We ran r2SCAN meta-GGA on a two-dimensional crystal of Sb<sub>3</sub>GaSe<sub>4</sub>Te<sub>2</sub> (remark: doubtful) and found that its ionisation energy is 5.16 eV. When F substituting for O (F<sub>O</sub>) (site 3 of 4) in a sheet of CuGaO<sub>2</sub> (F doping level: 25%) is calculated with MS2 (remark: doubtful), the E<sub>vac</sub> − E<sub>F</sub> is 4.93 eV. When the (001) surface of ZrNb2CN2 (I4/mmm) (20.0 Å film) is calculated with DFT (PBE) (remark: doubtful: it includes the strain energy of another functional's geometry), the surface energy γ is 1.02 J/m^2. When Co substituting for Cu (Co<sub>Cu</sub>) in rhombohedral Na<sub>3</sub>CuO<sub>2</sub> (R-3c, #167) (1 out of 4) is calculated with DFT (PBE), the total magnetic moment per cell is 2 Bohr magnetons and the highest spin magnetic moment among all atomic sites is 1.716 Bohr magnetons. We ran RPBE on Zn2Sn3O8 (P63mc) and found that its computed widest gap in the density of states around E<sub>F</sub> is 1.566 eV and its computed gap between the highest occupied and lowest unoccupied levels is 1.566 eV. When Si substituting for Ge (Si<sub>Ge</sub>) (site 1 of 2) in trigonal Pd<sub>2</sub>Ge (P31m, #157) (1 out of 9) is calculated with DFT (PBEsol), the D(E) averaged from about 0.4 eV below to about 0.4 eV above E<sub>F</sub> is 0.233 states/eV per atom. We ran DFT (PBEsol) on tetragonal FeNiPt<sub>2</sub> (P4/mmm, #123) and found that its D<sub>calc</sub> is 15.91 g cm⁻³, its avg. NN distance r<sub>NN</sub> is 2.631 Å, its average bond length from Ni to its 12 closest atoms is 2.652 Å and its average bond length from Pt to its 12 closest atoms is 2.652 Å. Experimentally, it has a density of 15.39 g/cm³ (ferronickelplatinum, calculated from X-ray cell). When a sheet of SnZnTe2 (R3m) (2 layers) is calculated with PBE+D3(BJ) (remark: doubtful: the gap is so narrow that the bands may be inverted), the hole effective mass (harmonic mean over directions) is 0.568 m_e. When a (11-20) slab of rhombohedral YCoO<sub>3</sub> (R-3c, #167) (7.9 Å slab) is calculated with DFT-LDA, the avg. NN distance r<sub>NN</sub> is 1.918 Å, the distance between the top and bottom atomic planes of the slab is 7.211 Å and the minimum atomic pair distance r<sub>min</sub> is 1.807 Å. When orthorhombic Sc<sub>2</sub>InAlGaN<sub>5</sub> (Imm2, #44) is calculated with DFT (PBEsol), the average electron effective mass is 0.44 m_e. When a (11-20) slab of wurtzite ZnS (P6<sub>3</sub>mc, #186) (5.8 Å slab) is calculated with PBE+D3(BJ), the electron affinity (EA) is 3.52 eV. In the lab, ZnS (cubic, F-43m) shows an electron affinity of 3.9 eV (298 K). We ran DFT (PBEsol) on rocksalt MgS and found that its static dielectric constant is 14.6. Measurements on it find a static permittivity of 11 (rock salt). We ran PBE+D3(BJ) on monoclinic SbAsO<sub>4</sub> (P2<sub>1</sub>/m, #11) and found that its static dielectric constant is 19.1. When Bi substituting for Ge (Bi<sub>Ge</sub>) in cubic Ge<sub>3</sub>N<sub>4</sub> (I-43d, #220) (Bi doping level: 8.33%) is calculated with DFT (PBEsol) (remark: doubtful), the total magnetic moment per cell is 0.408 Bohr magnetons and the highest spin magnetic moment among all atomic sites is 0.054 Bohr magnetons. We ran HSE06@PBE on Pb substituting for Ge (Pb<sub>Ge</sub>) in a sheet of GeS (1 out of 16) (remark: doubtful) and found that its ionisation energy is 5.52 eV. When a neutral Sn interstitial in alpha-PbO2-type SnO2 (Pbcn) (48-atom cell) is calculated with PBE0, the computed widest gap in the density of states around E<sub>F</sub> is 1.927 eV and the computed gap between the highest occupied and lowest unoccupied levels is 0.000 eV. Experiment gives SnO2 (Pbcn) a band gap of 3.74 eV (film, optical transmission). When trigonal InAlAs<sub>2</sub> (P3m1, #156) is calculated with MS2, the computed direct band gap is 0.976 eV. We ran DFT (PBE) on tetragonal HfZr<sub>2</sub>SnO<sub>8</sub> (P-42m, #111) and found that its V/N is 11.4 Å³ per atom. When neutral W on the vanadium site (W<sub>V</sub>) in rhombohedral VW<sub>2</sub>N<sub>3</sub> (R32, #155) (24-atom supercell, referenced to the pure elements) is calculated with r2SCAN meta-GGA (remark: doubtful: it includes the strain energy of another functional's geometry), the defect formation energy is 3.19 eV. When a (11-20) slab of rhombohedral GaAlN<sub>2</sub> (R3m, #160) (7.8 Å slab) is calculated with DFT (PBE) (remark: doubtful: it includes the strain energy of another functional's geometry), the surface energy γ is 2.03 J/m^2. We ran DFT (PBEsol) on SnSi3C4 (P-43m) and found that its D<sub>calc</sub> is 4.505 g cm⁻³, its avg. NN distance r<sub>NN</sub> is 1.939 Å, its lattice parameter along the a axis is 4.523 Å, its average bond length from Si to its 4 closest atoms is 1.915 Å and its average bond length from Sn to its 4 closest atoms is 2.104 Å. When a neutral missing Pd atom (v<sub>Pd</sub>) (site 1 of 2) in orthorhombic Pt<sub>3</sub>PdSi<sub>2</sub> (Amm2, #38) (36-atom supercell, referenced to the pure elements) is calculated with PET-MAD-S 1.6 (machine-learned potential), the defect formation energy is 0.83 eV. We ran HSE06@PBE on alpha-LiGaO<sub>2</sub> (R-3m, #166) and found that its computed bandgap energy is 5.73 eV. As measured, LiGaO2 (Pna21) has a band gap of 5.2 eV. We ran PW91 on a (100) slab of orthorhombic Y<sub>2</sub>AlSi<sub>2</sub> (Immm, #71) (6.1 Å slab) (remark: doubtful) and found that its D(E) averaged from about 0.2 eV below to about 0.2 eV above E<sub>F</sub> is 0.698 states/eV per atom.